{"formula": "Hf2NbO8Ti", "sg": "P2, monoclinic", "case": "-1.5% uniaxial strain along [010]", "xc": "DFT-PBEsol", "cell length a [angstrom]": 5.603, "unit-cell parameter b [angstrom]": 5.475, "c [angstrom]": 5.799, "density ρ [g cm⁻³]": 6.668, "mean distance to the closest neighbouring atom [angstrom]": 1.989, "minimum first-shell distance around O [angstrom]": 1.964}
{"formula": "Cs2I6PbSn", "sg": "P4/m, tetragonal", "case": "-1% biaxial strain in the (001) plane", "xc": "DFT-PBEsol", "cell length a [angstrom]": 8.474, "c [angstrom]": 6.348, "density ρ [g cm⁻³]": 4.929, "mean distance to the closest neighbouring atom [angstrom]": 3.257, "minimum first-shell distance around Cs [angstrom]": 3.849, "maximum distance from Cs to its first-shell neighbors [angstrom]": 4.237}
{"formula": "tsumoite (BiTe)", "xc": "PBE+D3(BJ)", "cell length a [angstrom]": 4.425, "c [angstrom]": 23.83, "density ρ [g cm⁻³]": 8.298, "mean distance to the closest neighbouring atom [angstrom]": 3.102, "minimum first-shell distance around Te [angstrom]": 3.074, "maximum distance from Te to its first-shell neighbors [angstrom]": 3.251, "experimental value": "a = 6.47 Å (298 K), density 8.16 g/cm³ (tsumoite, natural mineral, directly measured)"}
{"formula": "ordered MoSe0.5Te1.5", "sg": "Pm, monoclinic", "case": "+2% biaxial strain in the (001) plane", "xc": "r2SCAN+D3(BJ)", "cell length a [angstrom]": 6.369, "unit-cell parameter b [angstrom]": 3.505, "c [angstrom]": 13.33, "density ρ [g cm⁻³]": 7.295, "mean distance to the closest neighbouring atom [angstrom]": 2.678, "minimum first-shell distance around Mo [angstrom]": 2.526}
{"formula": "beta-NaS", "case": "started as P63/mmc", "xc": "DFT-PBE", "cell length a [angstrom]": 4.507, "c [angstrom]": 10.28, "density ρ [g cm⁻³]": 2.022, "mean distance to the closest neighbouring atom [angstrom]": 2.538, "minimum pair distance r_min around Na sites [angstrom]": 2.819, "experimental value": "a = 4.494, c = 10.228 Å (X-ray rotation and powder photographs), density 2.05 g/cm³ (β, Li2O2 type)"}
{"formula": "AlGaInO6Sc", "sg": "R3, rhombohedral", "case": "+0.75% uniaxial strain along [0001]", "xc": "DFT-PBEsol", "cell length a [angstrom]": 5.118, "c [angstrom]": 14.06, "density ρ [g cm⁻³]": 5.506, "mean distance to the closest neighbouring atom [angstrom]": 1.955, "minimum first-shell distance around Ga [angstrom]": 1.957, "maximum distance from Ga to its first-shell neighbors [angstrom]": 2.071}
{"formula": "ordered W0.5Mo0.5N", "sg": "Pmm2, orthorhombic", "case": "-1.2% uniaxial strain along [001]", "xc": "DFT-PBEsol", "cell length a [angstrom]": 2.852, "unit-cell parameter b [angstrom]": 2.862, "c [angstrom]": 4.880, "density ρ [g cm⁻³]": 12.83, "mean distance to the closest neighbouring atom [angstrom]": 2.158, "minimum first-shell distance around W [angstrom]": 2.141}
{"formula": "Ba2PCl", "sg": "R-3m", "case": "-1.5% biaxial strain in the (10-10) plane", "xc": "DFT-PBEsol", "cell length a [angstrom]": 4.608, "c [angstrom]": 22.00, "density ρ [g cm⁻³]": 4.256, "mean distance to the closest neighbouring atom [angstrom]": 3.166, "minimum first-shell distance around Cl [angstrom]": 3.304, "maximum distance from Cl to its first-shell neighbors [angstrom]": 3.330, "experimental value": "unstrained Ba2PCl (R-3m): a = 4.631, c = 22.71 Å (diffraction); unstrained Ba2PCl (anti-α-NaFeO2 type, R-3m): density 4.01 g/cm³"}